First-principles data

At the rSCAN level, YNi2GeAs in I4mm (on the lattice of YNi2GeP) shows a calculated electronic band gap of 0.00 eV.
At the r²SCAN level, Cs2ThBr5I in I4mm shows a calculated electronic band gap of 4.03 eV.
At the M05-2X level, BaAs in P-62m shows a calculated electronic band gap of 2.96 eV.
According to HSE, Rb2CuAuC4 in Pmmm (under 0.5 GPa) has a calculated electronic band gap of 3.01 eV.
As measured, BeO (P63mc) has a band gap of 10.6 eV. According to HSE, zinc blende BeO has a calculated electronic band gap of 8.70 eV.
At the r²SCAN level, HfNi4Au in F-43m shows a calculated electronic band gap of 0.00 eV.
At the SCAN0 level, lithium niobate-type ZnGeO3 shows a calculated electronic band gap of 4.76 eV.
At the PBEsol+DMFT level, ZrMoS4 in Cm shows a calculated electronic band gap of 0.00 eV.
At the HSE level, Mg2BN2Br in C2/c shows a calculated electronic band gap of 4.62 eV.
According to HSEsol, NaLiCdO2 in C2/m has a calculated electronic band gap of 2.45 eV.
When Ga4PAs3 (alloy, F-43m) is measured, the band gap is 1.72 eV (film, photoluminescence). At the GGA-PBEsol level, Ga4PAs3 in Amm2 (on the lattice of In4PAs3) shows a calculated electronic band gap of 0.00 eV.
According to DFT-LDA, MoPt2-type VNi2 (ε_biax = -1.6% in the (001) plane) has a calculated electronic band gap of 0.00 eV.